Simulation summary

Ca2Zn4B4ON (Cmmm) by HSE06 hybrid DFT → density of states within about 0.4 eV of the Fermi energy 0.198 states/eV per atom
titanium telluride TiTe (Pnma) by DFT (PBEsol) → density of states within about 0.4 eV of the Fermi energy 0.736 states/eV per atom
Co2B (I4/mcm) by AM05 → density of states within about 0.4 eV of the Fermi energy 1.094 states/eV per atom, electron spin polarization in an energy window around E_F -46.74 %, largest on-site spin moment 0.887 μ_B; vs measured: ordered moment 0.76 μB (tetragonal I4/mcm, for Co, magnetization)
TaPO (P2_1/c) by DFT-LDA → density of states within about 0.4 eV of the Fermi energy 0.390 states/eV per atom
Zr-Al compound ZrAl3 (R-3m) by MS-B86bl → density of states within about 0.4 eV of the Fermi energy 0.415 states/eV per atom
Pd-Al-Sn compound Pd2Al3Sn (Pn-3m) by DFT-LDA → density of states within about 0.4 eV of the Fermi energy 0.350 states/eV per atom
Sr2Sn2AsP (Pm) by BLYP → density of states within about 0.4 eV of the Fermi energy 0.406 states/eV per atom
Ba3Sc2O7 (I4/mmm) by optB86b-vdW → density of states within about 0.4 eV of the Fermi energy 0.960 states/eV per atom
Ta-Pd-Zn compound Ta3PdZn2 (P4/mmm) by vdW-DF2 → density of states within about 0.4 eV of the Fermi energy 0.959 states/eV per atom
Ba3Ti2S6 (I4/mmm) by DFT (PBEsol) → density of states within about 0.4 eV of the Fermi energy 0.622 states/eV per atom, electron spin polarization in an energy window around E_F 8.29 %, largest on-site spin moment 0.097 μ_B
Fe3IrN (Pm-3m) by DFT (PBEsol) (remark: doubtful: two programs disagree under PBEsol) → density of states within about 0.4 eV of the Fermi energy 1.090 states/eV per atom
TiRe3S5Te3 (P3m1) by DFT-LDA → density of states within about 0.4 eV of the Fermi energy 0.754 states/eV per atom
Sn4SiGe5 (Cm) by DFT (PBEsol) → density of states within about 0.4 eV of the Fermi energy 0.075 states/eV per atom, highest zone-center phonon frequency of the computed cell 361.2 cm⁻¹, enthalpy of mixing ΔH_mix from the C2/m end members Sn2Si3 and Sn2Ge3 5.071 meV per atom
BaAgSO (Pmmm) by HSEsol → density of states within about 0.4 eV of the Fermi energy 0.168 states/eV per atom
Li-La-Pd-Pt compound Li2La4Pd3Pt3 (I4/mmm) by r2SCAN+SOC → density of states within about 0.4 eV of the Fermi energy 0.383 states/eV per atom
Pt-Cu-Ag compound Pt2Cu3Ag3 (Fmmm) by r2SCAN+D3(BJ)-ATM+SOC → density of states within about 0.4 eV of the Fermi energy 0.356 states/eV per atom
Ir3Ge (I4/mcm) by DFT-LDA → density of states within about 0.4 eV of the Fermi energy 0.624 states/eV per atom
Co2PtNiAlSi (I2_12_12_1), -1.5% biaxial strain in (100), no Poisson relaxation by AM05 → density of states within about 0.4 eV of the Fermi energy 0.967 states/eV per atom
Pt2PdB (Imma) by r2SCAN+SOC → density of states within about 0.4 eV of the Fermi energy 0.502 states/eV per atom
tantalum niobium sulfide TaNb5S6 (P-31m), (0001) biaxial strain, ε = +1% by r2SCAN+SOC → density of states within about 0.4 eV of the Fermi energy 0.600 states/eV per atom, ΔE vs. the undeformed cell 2.685 meV per atom, mean biaxial stress (tension positive) 2.922 GPa
Al4P3N (Pm-3m) by TM → density of states within about 0.4 eV of the Fermi energy 0.234 states/eV per atom
AlB3PNAs2 (Cm) by DFT (PBEsol) → density of states within about 0.4 eV of the Fermi energy 0.096 states/eV per atom, Hill shear modulus 93.31 GPa, Hill-averaged Young's modulus 229.6 GPa, highest zone-center phonon frequency of the computed cell 745.3 cm⁻¹, Poisson's ratio ν_H in the Hill approximation 0.231, Vickers hardness predicted by an empirical model 14.09 GPa
Cu10SnGe (C2/m) by r2SCAN+D3(BJ)-ATM → density of states within about 0.4 eV of the Fermi energy 0.274 states/eV per atom
tungsten titanium molybdenum sulfide W2TiMoS8 (Pmm2) by DFT-LDA → density of states within about 0.4 eV of the Fermi energy 0.297 states/eV per atom
Sr4Sn4AsP3 (Cm) by DFT (PBEsol) (remark: doubtful) → density of states within about 0.4 eV of the Fermi energy 0.409 states/eV per atom
Cd3AlB8 (P6/mmm) by DFT-LDA → density of states within about 0.4 eV of the Fermi energy 0.182 states/eV per atom
yttrium hafnium zirconium nitride Y4HfZrN6 (C2/m) by DFT (PBEsol) → density of states within about 0.4 eV of the Fermi energy 0.187 states/eV per atom
Nb-V-Ni compound NbV3Ni8 (Immm), (001) biaxial strain, ε = +1% by DFT-LDA → density of states within about 0.4 eV of the Fermi energy 0.799 states/eV per atom
Ti2Nb2SeS (Imma), +2.25% shear strain between [010] and [001] by HSE12s → density of states within about 0.4 eV of the Fermi energy 0.465 states/eV per atom
Sc6As2PSe3 (C2/m) by r2SCAN+SOC → density of states within about 0.4 eV of the Fermi energy 0.404 states/eV per atom
cobalt nickel palladium silicide Co4NiPd3Si4 (I-42m) by HSE12 → density of states within about 0.4 eV of the Fermi energy 0.193 states/eV per atom, electron spin polarization in an energy window around E_F 36.82 %, largest on-site spin moment 1.838 μ_B
T′-La4Ni3O8 by MGGAC → density of states within about 0.4 eV of the Fermi energy 0.164 states/eV per atom, electron spin polarization in an energy window around E_F -27.34 %, largest on-site spin moment 0.747 μ_B